Relaxed structures from a DFT study of Zr on Ge's site in GeSi (F-43m)

They can include metastable forms and reference structures, such as a clean host or a free molecule. Learned potentials proposed many of the starting structures, and made any amorphous part.

A periodic cell (Ge26Si27Zr, charge -1, atomic moments summing to 0.5 μB), relaxed in r2SCAN with forces of up to 0.13 eV/Å left:
54
Lattice="-8.3202 0 8.3202 0 8.3202 8.3202 -8.3202 8.3202 0" pbc="T T T"
Ge -2.787 0.047 2.813
Ge -5.528 2.804 2.781
Ge -8.311 5.527 2.798
Si -6.931 6.979 4.136
Si -4.148 4.21 4.166
Si -9.694 9.752 4.168
Ge -5.515 0.044 5.542
Ge -5.534 5.607 5.541
Ge -8.309 8.351 5.545
Ge -8.312 13.841 5.531
Ge -8.307 2.813 5.561
Ge -2.772 2.805 5.558
Ge -11.072 5.571 5.55
Si -6.914 4.22 6.925
Si -9.69 6.967 6.939
Si -4.132 6.976 6.942
Si -6.91 9.732 6.939
Si -12.477 9.748 6.953
Si -9.698 12.498 6.953
Ge -11.045 2.792 8.328
Ge -5.543 2.822 8.323
Ge -13.79 5.502 8.313
Ge -2.823 5.508 8.33
Ge -8.303 5.582 8.335
Ge -11.085 8.347 8.323
Ge -5.523 8.346 8.338
Ge -8.306 11.105 8.329
Zr -8.247 16.386 8.391
Si -9.704 4.214 9.729
Si -12.484 6.972 9.705
Si -6.916 6.968 9.727
Si -9.696 9.731 9.723
Si -4.135 9.751 9.709
Si -15.258 9.85 9.722
Si -12.505 12.48 9.715
Si -6.915 12.501 9.702
Si -9.889 15.129 9.863
Ge -8.313 2.833 11.121
Ge -11.083 5.605 11.108
Ge -8.303 8.347 11.12
Ge -13.87 8.39 11.075
Ge -11.082 11.122 11.106
Ge -13.854 13.893 11.117
Si -9.689 6.974 12.518
Si -12.461 9.728 12.491
Si -6.92 9.751 12.497
Si -15.247 12.492 12.485
Si -9.678 12.488 12.506
Si -12.468 15.301 12.499
Ge -11.055 8.388 13.905
Ge -13.841 11.12 13.876
Si -15.07 15.115 15.108
Si -9.631 9.774 15.297
Si -12.409 12.464 15.27

A periodic cell (Ge26Si27Zr, charge -4), relaxed in r2SCAN with forces of up to 0.14 eV/Å left:
54
Lattice="-8.3202 0 8.3202 0 8.3202 8.3202 -8.3202 8.3202 0" pbc="T T T"
Ge -2.777 5.553 2.778
Ge -11.084 8.323 2.772
Si -6.933 6.946 4.133
Si -4.157 4.164 4.16
Si -9.698 9.727 4.161
Ge -8.323 2.798 5.537
Ge -5.537 5.554 5.543
Ge -8.315 8.3 5.539
Ge -13.879 8.319 5.561
Ge -11.099 11.079 5.555
Ge -8.322 13.823 5.557
Si -6.913 4.17 6.931
Si -9.705 6.92 6.935
Si -4.13 6.946 6.939
Si -12.488 9.716 6.948
Si -6.916 9.71 6.923
Si -9.705 12.451 6.947
Ge -8.317 5.515 8.321
Ge -11.101 8.295 8.321
Ge -5.536 8.298 8.321
Zr -0.009 8.323 8.321
Ge -13.853 11.097 8.344
Ge -8.317 11.051 8.321
Ge -11.069 13.847 8.331
Ge -5.559 13.838 8.306
Si -9.725 4.169 9.706
Si -12.506 6.943 9.7
Si -6.934 6.924 9.706
Si -9.721 9.707 9.715
Si -4.147 9.721 9.692
Si -12.479 12.501 9.672
Si -6.936 12.455 9.693
Si -15.207 9.8 9.779
Si -9.741 15.189 9.784
Ge -8.319 2.796 11.109
Ge -13.857 8.346 11.099
Ge -8.322 8.303 11.107
Ge -11.102 11.108 11.101
Ge -5.54 11.08 11.091
Ge -8.317 13.819 11.097
Ge -13.852 13.861 11.101
Si -9.705 6.944 12.51
Si -12.482 9.712 12.473
Si -6.939 9.727 12.488
Si -15.278 12.5 12.47
Si -9.687 12.493 12.494
Si -12.482 15.305 12.484
Ge -11.108 8.348 13.852
Ge -13.857 11.108 13.853
Ge -11.105 13.861 13.86
Si -9.765 9.801 15.167
Si -15.221 15.191 15.199
Si -12.477 12.496 15.277
Ge -11.105 11.1 16.612
